NaFeO2 (Pna21); optB88-vdW; formation energy from the elements: -1.72 eV per atom; vs observed: formation enthalpy = -698.3 kJ/mol (orthorhombic, 298 K)
BiSeI (Pnma); revPBE+D3; formation energy from the elements: -0.45 eV per atom; vs observed: formation enthalpy = -102.7 kJ/mol (powder, 298 K, EMF of concentration cells)
LiOH (P4/nmm); GGA-PBE; formation energy from the elements: -1.56 eV per atom; vs observed: formation enthalpy = -484.93 kJ/mol (298.15 K)
PtTe (R-3m); r2SCAN+D3; formation energy from the elements: -0.37 eV per atom
LuSi (Cmcm); revPBE+D3; formation energy from the elements: -0.91 eV per atom
melilite-type Sr2CdGe2OS6; r²SCAN; formation energy from the elements: -1.42 eV per atom
SnF4 (I4/mmm); GGA-PBEsol; formation energy from the elements: -2.37 eV per atom; vs observed: formation enthalpy = -1188 kJ/mol, or -2.463 eV/atom (298.15 K)
HoNiSb (F-43m); GGA-PBEsol; formation energy from the elements: -0.95 eV per atom
La2Zr2O7 (Fd-3m); r2SCAN+D4; formation energy from the elements: -3.85 eV per atom; vs observed: formation enthalpy = -4102 kJ/mol (powder, 298 K, high-temperature oxide melt drop solution calorimetry)
perovskite KMgF3; r²SCAN; formation energy from the elements: -3.60 eV per atom
Pd2HfIn (Fm-3m); HSE06, corrected for spin-orbit coupling; formation energy from the elements: -0.83 eV per atom
tolbachite (CuCl2) (C2/m); MS2; formation energy from the elements: -0.63 eV per atom; vs observed: formation enthalpy = -223.4 kJ/mol (298 K)
RuO2 (Pa-3); revTPSS; formation energy from the elements: -0.94 eV per atom; vs observed: RuO2 (tetragonal, P42/mnm): formation enthalpy = -305 kJ/mol (298 K)
Cu2NiSn (Fm-3m); vdW-DF2; formation energy from the elements: 0.17 eV per atom; vs observed: Cu2NiSn (alloy, Fm-3m): formation enthalpy = -56.39 kJ/mol (298 K, tin solution drop calorimetry)
gurimite (Ba3V2O8); PBE+D3; formation energy from the elements: -2.94 eV per atom
Tl2CeP2S7 (P21/c); r2SCANh; formation energy from the elements: -0.96 eV per atom